DFT results

indium aluminum gallium selenide In3AlGa2Se6 in Cm, No. 8 by DFT (LDA) (remark: doubtful: it includes the strain energy of another functional's geometry) => E_mix (ref. InGaSe2 and InAlSe2, both Cm) -4.180 meV/atom
face-centered cubic Au, (110)-oriented surface, t_film = 13.3 Å by revPBE => average DOS within approximately ±0.2 eV of the Fermi level 0.240 states/eV per atom
hexagonal GeO2, neutral oxygen monovacancy, supercell size: 27 atoms, chemical potential limit: Ge-rich by MACE-MPA-0 (machine-learned potential) => energy of formation 1.05 eV
nickel arsenide NiAs, (11-20) film, roughly 7 angstroms thick by DFT-PBE => average DOS within approximately ±0.2 eV of the Fermi level 0.605 states/eV per atom
ordered In0.75Ga0.25P in Cm, No. 8, (010)-oriented surface, t_film = 8.1 Å by DFT-PBEsol => calculated E_g 1.62 eV [observed: In0.75Ga0.25P (P63mc): band gap = 1.6 eV (nanostructure, 10 K, photoluminescence assigned to band-to-band emission)]
B2 VMn, (110)-oriented surface, t_film = 8.0 Å by DFT (LDA) (remark: doubtful) => mean NN distance 2.374 Å, film thickness (nucleus to nucleus) 5.956 Å, closest atom–atom distance 2.318 Å
Zn2GeS4 in I-42m, No. 121, (101)-oriented surface, t_film = 14.0 Å by PET-MAD-S 1.6 (machine-learned potential) => specific surface energy 0.37 J m⁻²
ordered Mg0.25Cd0.25Zn0.5O in Pm, No. 6 by PBE+D3(BJ) => calculated E_g 0.83 eV
cesium rubidium lead chloride CsRb3PbCl6 in R-3c, No. 167 by DFT-PBE => E_mix (ref. Cs4PbCl6 and Rb4PbCl6, both R-3c) 10.08 meV/atom
ferrite (Fe), (111)-oriented surface, t_film = 5.7 Å by DFT-PBEsol (remark: doubtful: it includes the strain energy of another functional's geometry) => specific surface energy 3.15 J m⁻² [observed: Fe (δ, Im-3m): mean surface energy = 2.22 J/m² (high temperature, near melting point)]
ordered Ge0.5Si2.5N4 in Pm, No. 6, carbon at the nitrogen position (site 8 of 8), substituted fraction x = 1/24 by DFT (r2SCAN) => net spin magnetisation per cell 1 Bohr magnetons, maximum local spin moment 0.402 Bohr magnetons
magnesium zinc oxide MgZn5O6 in P31m, No. 157 by DFT-PBE (remark: doubtful) => static dielectric constant ε_0 9.5
Sn3SeTe2 in P-3m1, No. 164, neutral tin monovacancy (next to 6 Te), 24-atom host supercell by DFT-PBEsol => average outward displacement of the defect's nearest neighbors -0.062 Å, max. displacement of host atoms 0.193 Å
Au-Ag compound AuAg in R-3m, No. 166 by EAM (force field) => V/N 16.8 Å^3/atom
Li2IrReO6 in R3 by HSE06@PBE => calculated widest band gap in the vicinity of the Fermi level 1.140 eV, calculated gap between the highest occupied and lowest unoccupied levels 1.140 eV
lithium calcium silicide Li2CaSi in P4/mmm, No. 123, (110)-oriented surface, t_film = 5.0 Å by PW91 (remark: doubtful) => average DOS within approximately ±0.2 eV of the Fermi level 0.585 states/eV per atom